First-principles data

According to revPBE0+SOC, O6 Pb1 Sr1 Te1 in P312, no. 149 has a calculated widest gap in the density of states around EF of 4.177 eV and a calculated energy separation between the highest filled and lowest empty states of 4.177 eV.
When InSe (P63/mmc) is measured, the band gap is 1.34 eV (as the energy of the lowest free exciton, at 17 K, by optical absorption, on a single crystal). According to HSE06, a Nb-on-Se substitution (NbSe) in beta-InSe in P63/mmc, no. 194 (1-in-16 replacement) (remark: doubtful) has a calculated widest gap in the density of states around EF of 0.248 eV.
At the PBEsol level, a neutral N vacancy (VN) in Ca2 Li1 N1 Se1 in P4/mmm, no. 123 (cell size N_atoms = 40) shows a calculated widest gap in the density of states around EF of 0.326 eV and a calculated energy separation between the highest filled and lowest empty states of 0.000 eV.
According to PBEsol, a neutral S vacancy (VS) in In2 Mn1 S2 Se2 in C2, no. 5 (cell size N_atoms = 35) has a calculated widest gap in the density of states around EF of 0.775 eV and a calculated energy separation between the highest filled and lowest empty states of 0.775 eV.
At the HISS level, a S-on-Cl substitution (SCl) in Cl6 In1 Ti1 Tl2 in R-3, no. 148 (1-in-18 replacement) (remark: doubtful) shows a calculated widest gap in the density of states around EF of 2.756 eV.
According to r2SCAN, ordered Mg0.125Cd0.875O in P3m1, no. 156 has a calculated widest gap in the density of states around EF of 0.508 eV and a calculated energy separation between the highest filled and lowest empty states of 0.508 eV.
Experiment gives undoped Nb2 O5 (amorphous) a band gap of 3.4 eV. According to vdW-DF-cx, a Co-on-Nb substitution (CoNb) in Nb2 O5 in C2/m, no. 12 (doped with 12.5% cobalt) has a calculated widest gap in the density of states around EF of 0.954 eV and a calculated energy separation between the highest filled and lowest empty states of 0.443 eV.
As measured, undoped Ca2Nb2O7 (phase not stated) has a band gap of 4.3 eV (powder). At the r2SCAN level, Si substituting for Nb in Ca2Nb2O7 in Fd-3m (1 in 8) shows a calculated widest gap in the density of states around EF of 2.764 eV and a calculated energy separation between the highest filled and lowest empty states of 0.000 eV.
At the r2SCAN0 level, a Zr-on-Nb substitution (ZrNb) in Cl6 Cs1 Nb1 in R-3m, no. 166 (1-in-4 replacement) shows a calculated widest gap in the density of states around EF of 3.051 eV, a total magnetic moment per cell of 1 μ_B and a largest on-site spin moment of 0.122 μ_B.
Experimentally, BaTiO3 (P4mm) has a band gap of 3.2 eV (tetragonal). According to DD-r2SCANH, tetragonal BaTiO3 has a calculated widest gap in the density of states around EF of 3.562 eV and a calculated energy separation between the highest filled and lowest empty states of 3.562 eV.
According to HSE03, melilite-type Sr2ZnSi2O7 has a calculated widest gap in the density of states around EF of 5.542 eV and a calculated energy separation between the highest filled and lowest empty states of 5.542 eV.
Measurements on undoped AlN (zincblende, F-43m) find a band gap of 5.34 eV. At the DD-r2SCANH level, Pd substituting for Al in AlN in F-43m (1 in 27) (remark: doubtful) shows a calculated widest gap in the density of states around EF of 2.622 eV.
According to DD-PBE0, a neutral Mn-on-Ge antisite in CaMnGe2O7 in C2 (33-atom cell) has a calculated widest gap in the density of states around EF of 2.334 eV, a calculated energy separation between the highest filled and lowest empty states of 2.334 eV, a total magnetic moment per cell of 12 μ_B and a largest on-site spin moment of 2.765 μ_B.
In the lab, undoped PbS (Fm-3m) shows a band gap of 0.4 eV (298 K). According to sX-LDA, a Ta-on-Pb substitution (TaPb) in B1 PbS (1-in-16 replacement) (remark: doubtful: the moment doesn't fit the electron count, so bands are partly filled on this k-mesh) has a calculated widest gap in the density of states around EF of 0.861 eV, a calculated energy separation between the highest filled and lowest empty states of 0.000 eV, a total magnetic moment per cell of 2 μ_B and a largest on-site spin moment of 1.238 μ_B.
At the AM05 level, a neutral H interstitial defect (H_i) in Br1 Cs2 Hf1 I5 in I4mm, no. 107 (cell size N_atoms = 36) shows a calculated widest gap in the density of states around EF of 2.036 eV and a calculated energy separation between the highest filled and lowest empty states of 0.000 eV.
According to r2SCAN, Ta substituting for In in CdIn2O4 in I41/amd (1 in 8) has a calculated widest gap in the density of states around EF of 1.460 eV and a calculated energy separation between the highest filled and lowest empty states of 0.000 eV.
According to HSE06, a neutral S-on-Se antisite (SSe) in ordered Rb2S0.5Se0.5 in P4/mmm, no. 123 (cell size N_atoms = 48) has a calculated widest gap in the density of states around EF of 2.763 eV and a calculated energy separation between the highest filled and lowest empty states of 2.763 eV.
At the HSE06 level, BaMgAsF in P4/nmm shows a calculated widest gap in the density of states around EF of 2.226 eV and a calculated energy separation between the highest filled and lowest empty states of 2.226 eV.
At the GW (G0W0@PBEsol) level, Ag2 Cd1 O4 in C2/c, no. 15 shows a calculated widest gap in the density of states around EF of 1.766 eV and a calculated energy separation between the highest filled and lowest empty states of 1.766 eV.
As measured, undoped ScVO4 (I41/amd) has an optical gap of 3.49 eV (77 K, lowest band of the luminescence excitation spectrum). According to HSE06, a Ga-on-vanadium substitution (Ga_V) in scheelite-type ScVO4 (1-in-8 replacement) has a calculated widest gap in the density of states around EF of 2.821 eV, a calculated energy separation between the highest filled and lowest empty states of 0.000 eV, a total magnetic moment per cell of 2 μ_B and a largest on-site spin moment of 0.372 μ_B.
At the HSE06 level, Al1 As7 Ga6 in Imm2, no. 44 shows a calculated widest gap in the density of states around EF of 1.542 eV and a calculated energy separation between the highest filled and lowest empty states of 1.542 eV.
At the HISS level, Ba2 La1 O6 Ta1 in R-3, no. 148 shows a calculated widest gap in the density of states around EF of 5.800 eV and a calculated energy separation between the highest filled and lowest empty states of 5.800 eV.
At the ωB97X level, a neutral Se vacancy (VSe) (site 1 of 3) in Ba2 Hf1 Se4 in P21/m, no. 11 (cell size N_atoms = 28) (remark: doubtful) shows a calculated widest gap in the density of states around EF of 5.394 eV.
At the HSE06 level, Sc substituting for Ti in half-Heusler TiRhSb in F-43m (1 in 8) shows a calculated widest gap in the density of states around EF of 1.225 eV and a calculated energy separation between the highest filled and lowest empty states of 0.000 eV.